First-principles data

* CaAsSe₃ [P1], iodine at the selenium position (site 4 of 6), site fraction 1/18: MS-PBEl (remark: doubtful: it includes the strain energy of another functional's geometry) substitution energy E_sub 0.60 eV
* V₅RuSi₂ [P4̄m2], aluminum at the silicon position, site fraction 1/8: PBEsol D(E) averaged from about 0.4 eV below to about 0.4 eV above EF 0.634 states/eV per atom
* CaY₂Te₃ [P3̄m1], selenium at the tellurium position (next to 3 Ca and 3 Y), site fraction 1/27: PBEsol D(E) averaged from about 0.4 eV below to about 0.4 eV above EF 0.401 states/eV per atom
* B2 FeAl: r²SCAN-L D(E) averaged from about 0.4 eV below to about 0.4 eV above EF 1.109 states/eV per atom, spin polarisation near the Fermi level -71.20 %, largest local magnetic moment (spin contribution) 0.752 μ_B; vs experimental value: ordered moment 0 μB (for Fe)
* TaPt8 [I4/mmm], (001) surface, 7.8 Å film: HISS D(E) averaged from about 0.2 eV below to about 0.2 eV above EF 0.737 states/eV per atom
* Ba₂NiP [R3m]: HSE06 D(E) averaged from about 0.4 eV below to about 0.4 eV above EF 0.471 states/eV per atom
* TlBr₂I [P6₃/mmc]: HSE06 calculated widest band gap in the vicinity of the Fermi level 2.594 eV, calculated HOMO-LUMO energy gap ΔEHL 2.594 eV
* pyrite-type PbO₂, chlorine at the oxygen position, site fraction 1/16: PBEsol substitution energy E_sub 0.79 eV
* Y8CGe3Te4 [R-3m], Sb substituting for Ge, 1 in 6: HSE06 (remark: doubtful: it includes the strain energy of another functional's geometry) substitution energy E_sub -0.70 eV
* Y₅Bi₄Se [I4/m]: vdW-DF-cx (remark: doubtful: it includes the strain energy of another functional's geometry) ΔHf -1.18 eV/atom
* CaY2ZrAs4 [P2/m], neutral Ca vacancy, 32-atom cell, from the pure elements: PBEsol defect formation energy 4.71 eV
* FrK₂CrO₄ [I4̄2m]: HSE06 (remark: doubtful) calculated widest band gap in the vicinity of the Fermi level 2.194 eV
* FeCuPd₈Pt [Cm]: MACE-MPA-0 (machine-learned potential) ΔHf -0.08 eV/atom
* WRhPtNi [I4̄m2], (100) surface plane, 5.7 Å slab: rev-vdW-DF2 (remark: doubtful: it includes the strain energy of another functional's geometry) surface formation energy 3.09 J m-2
* Sn2TeSe6, neutral Se-on-Sn antisite in a sheet, 27-atom cell: r²SCAN+D3(BJ) calculated widest band gap in the vicinity of the Fermi level 0.795 eV, calculated HOMO-LUMO energy gap ΔEHL 0.795 eV
* HfNbCoSi2 [C2/m]: PBEsol+DMFT largest screened d-shell local moment in the paramagnetic phase 0.182 μ_B, highest instantaneous on-site magnetic moment of the d electrons 1.740 μ_B, mass enhancement m*/m 1.215